Computed values

Compound & Symmetry & System & Method & Remark & Result & experimental value \\
\hline
HfTi2Si3O12 & P1 & - & MACE-MPA-0 (machine-learned potential) & - & formation energy -3.1 eV per atom & - \\
titanium tin selenide (TiSnSe4) & C2/m & ultrathin sheet, 3 monolayers & LDA & - & density of states within about 0.2 eV of the Fermi level 0.320 states/eV per atom & - \\
Zn5SSe4(100) slab & I-4m2 & d_slab = 4.0 Å & GGA-PBEsol & - & ionization energy 5.8 eV & - \\
tantalum vanadium nitride (TaVN2) & P-6 & - & PET-MAD-S 1.6 (machine-learned potential) & - & volume 11 Å³ per atom & - \\
WMoS2Se2 & Pm & ultrathin sheet, 1 monolayer & optB88-vdW & - & theoretical band gap 1.6 eV & WMoS2Se2 (alloy, P63/mmc): optical gap 1.74 eV (nanostructure, UV-Vis absorbance) \\
calcium zinc antimonide (CaZn2Sb2) & P-3m1 & (11-20) surface plane, d_slab = 6.6 Å & GGA-PBEsol & - & electron affinity 3.7 eV & - \\
indium gallium arsenide (InGaAs2) & P3m1 & neutral In_Ga, 36-atom host supercell, chemical potentials taken from the elemental phases & r²SCAN & doubtful: it includes the strain energy of another functional's geometry & formation energy 0.0 eV & - \\
YAlScGaN4 & Cm & - & GGA-PBEsol & - & mean electronic relative permittivity 8.646; long-wavelength refractive index (mean over directions) 2.940 & - \\
strontium gold silicide (SrAuSi3) & I4mm & (100) surface plane, d_slab = 8.8 Å & r²SCAN & doubtful & density of states within about 0.2 eV of the Fermi level 0.263 states/eV per atom & - \\
WVSe2S2 & - & ultrathin sheet & GGA-PBEsol & doubtful & density of states within about 0.4 eV of the Fermi level 0.516 states/eV per atom & - \\
Ba2SnPbTi4O12 & Amm2 & - & rSCAN & - & hole mass (harmonic mean over directions) 1.440 m_e & - \\
cadmium zinc sulfide (CdZnS2) & P3m1 & (11-20) surface plane, d_slab = 7.9 Å & GGA-PBEsol & - & electron affinity 4.0 eV & - \\
rutile-type WO2(001) slab & - & d_slab = 9.3 Å & LDA & - & work function 3.8 eV & WO2 (P21/c): work function 4.95 eV \\
potassium tantalum niobium sulfide (K4Ta3NbS12) & R3m & - & PET-MAD-S 1.6 (machine-learned potential) & - & highest zone-centre vibration of the computed cell 484.6 cm⁻¹ & - \\
InGaZnO4 & R3m & neutral Zn vacancy, 28-atom cell, from the pure elements & GGA-PBEsol & - & formation energy 6.1 eV & - \\
phenacite-type Ge3N4(0001) slab & - & d_slab = 4.7 Å & GGA-PBE & - & mean distance to the nearest neighbour 1.802 Å; distance between the film's outermost nuclei 3.827 Å; shortest distance between two atoms 1.744 Å & - \\